Calculated properties

SrZn2Ge2 (strontium zinc germanide) (space group I4/mmm), ε_[100] = -1%, uniaxial / r²SCAN / lattice constant c: 10.57 Å / mass per unit volume: 5.990 g cm⁻³ / mean nearest-neighbor separation: 2.712 Å / distance from zinc to the closest atom in its first coordination shell: 2.569 Å / distance from Zn to its farthest first-shell neighbor: 2.588 Å / mean ε_trans: 0.246 % [lab value: unstrained SrZn2Ge2 (I4/mmm): a = 4.391, c = 10.632 Å (powder XRD)]
delafossite InCuO2 (space group R-3m), under 1.5 GPa pressure / mBJ / conduction-band effective mass: 0.60 m₀
Li4H3O3I (space group P21/m) / GGA-PBE / static dielectric constant ε0: 5
ordered TiS0.5Se1.5 (space group P3m1) / HSE03 / calculated bandgap energy: 0.0 eV
ordered Sn0.5Ge0.5C6 (space group R3m) / PET-OMat-S (machine-learned potential) / atomic volume: 8 Å³ per atom
VO2 (vanadium oxide) (space group I4/m), under 10 GPa pressure / GGA-PBEsol (remark: doubtful: the average over energy may be far from the value at the Fermi level itself, and can even change the other way) / DOS within ~0.4 eV of EF: 0.460 states/eV per atom / spin polarization near the Fermi level: 75.04 %
NdPt2Si2 (neodymium platinum silicide) (space group I4/mmm) / GGA-PBEsol / magnetic moment: 0.7 μB per atom
ordered Cd0.5Zn0.5S (space group R3m), ε_biax = -1% in the (0001) plane / GGA-PBE / perpendicular strain ε⊥ along the (0001) normal: 0.705 %
Sr2SnZrO6 (strontium tin zirconium oxide) (space group I4/m) / MACE-MPA-0 (machine-learned potential) / E_form: -2.9 eV per atom
ZrO2 (zirconium oxide) (space group C2/m) / GGA-PBE / E_form: -3.4 eV per atom [lab value: ZrO2 (phase not stated): formation enthalpy = -1090 kJ/mol, or -3.78 eV/atom (298 K)]
ordered Mo0.375W0.625N (space group Cm) / r²SCAN / calculated bandgap energy: 0.0 eV
NiCu2Al intermetallic (space group P2/m), ε_biax = +0.5% in the (001) plane / PET-OMat-S (machine-learned potential) / ΔE vs. the undeformed cell: 0.553 meV atom⁻¹ / mean in-plane stress σ∥ (positive = tensile): 1.450 GPa
L12 TaCo3 (space group Pm-3m) / MACE-MPA-0 (machine-learned potential) / polycrystalline longitudinal sound velocity: 5.704 km/s / speed of sound (shear waves, polycrystal): 3.094 km/s / elastic Debye temperature θD: 446.5 K
NaLaZr2O6 (sodium lanthanum zirconium oxide) (space group I-42m) / GGA-PBE / calculated bandgap energy: 3.7 eV
Ga5InP6 (gallium indium phosphide) (space group P3m1) / GFN1-xTB (tight binding) / atomic volume: 23 Å³ per atom
CdInAlO4 (cadmium indium aluminum oxide) (space group R3m), ε_biax = +1.5% in the (0001) plane / GGA-PBEsol / perpendicular strain ε⊥ along the (0001) normal: -1.317 %
V2MnCoAs2 (space group R3m), -3% biaxial strain in the (11-20) plane / PBE+U / ΔE vs. the undeformed cell: 27.19 meV atom⁻¹ / mean in-plane stress σ∥ (positive = tensile): -10.79 GPa
NiSi (nickel silicide) (space group P63/mmc), input structure: wurtzite (B4) / r²SCAN (remark: doubtful: it includes the strain energy of another functional's geometry) / E_form: 0.0 eV per atom [lab value: NiSi (Pnma): formation enthalpy = -89.6 kJ/mol (298 K)]
GeO2 (space group P6222), at the lattice parameters of TiO2 / HSEsol / calculated bandgap energy: 3.2 eV [lab value: unstrained GeO2 (rutile, P42/mnm): band gap = 4.68 eV]
Cs2Sc2SO3 (space group R-3m) / SevenNet-0 (machine-learned potential) (remark: without LO-TO splitting) / highest phonon wavenumber at q = 0 (without LO–TO splitting): 789 cm^-1
ordered Mg0.5Zn0.5HfO3 (space group R3), ε_biax = -2.4% in the (0001) plane / HSE06@PBE / calculated Eg^dir: 6.687 eV
β-Mg3As2 / HSE / calculated bandgap energy: 1.5 eV [lab value: Mg3As2 (cubic, Ia-3): band gap = 2.6 eV]
Ge5C7 (space group Cm) / PET-MAD-S 1.6 (machine-learned potential) (remark: without LO-TO splitting) / highest phonon wavenumber at q = 0 (without LO–TO splitting): 1123 cm^-1
ordered W0.5Mo0.5O3 (space group Pmma) / GGA-PBEsol / atomic volume: 14 Å³ per atom
Ni4Cd3Ge3 (space group P2/m), at 20 GPa / GGA-PBEsol / calculated bandgap energy: 0.0 eV
TiNb intermetallic (space group Cmmm) / LDA+SOC / density of states at the Fermi energy: 1.754 states/eV per atom / average vF: 3.499 10⁵ m/s
PbSb2O6 (space group P-31m), at 3 GPa / SevenNet-l3i5 (machine-learned potential) / atomic volume: 15 Å³ per atom [lab value: PbSb2O6 (P-31m) at ambient pressure: volume = 14.54 Å³/atom (diffraction)]
ScZnAlO4 (scandium zinc aluminum oxide) (space group R3m), ε_biax = +1% in the (0001) plane / rigid-ion Morse (force field) / lowest ω_opt(Γ) (< 0 if imaginary): 132.6 cm^-1
ordered Ba0.5Sr0.5TiO3 (space group P4/mmm) / vdW-DF-cx (remark: doubtful) / direction-averaged hole mass mh (harmonic mean): 1.127 m₀
Ga2MoO6 (gallium molybdenum oxide) (space group P42/mnm) / WC / E_form: -1.9 eV per atom
cubic TiO2 (space group Fm-3m) / DFT-LDA (remark: without LO-TO splitting) / highest phonon wavenumber at q = 0 (without LO–TO splitting): 594 cm^-1 [lab value: TiO2 (rutile, P42/mnm): highest zone-centre phonon = 826 cm⁻¹ (Raman-active B2g mode)]
ZrTi2VC4 (zirconium titanium vanadium carbide) (space group Pmmm), ε_biax = -1.2% in the (001) plane / GGA-PBE / DOS within ~0.2 eV of EF: 0.315 states/eV per atom / ΔE vs. the undeformed cell: 5.169 meV atom⁻¹ / mean in-plane stress σ∥ (positive = tensile): -6.668 GPa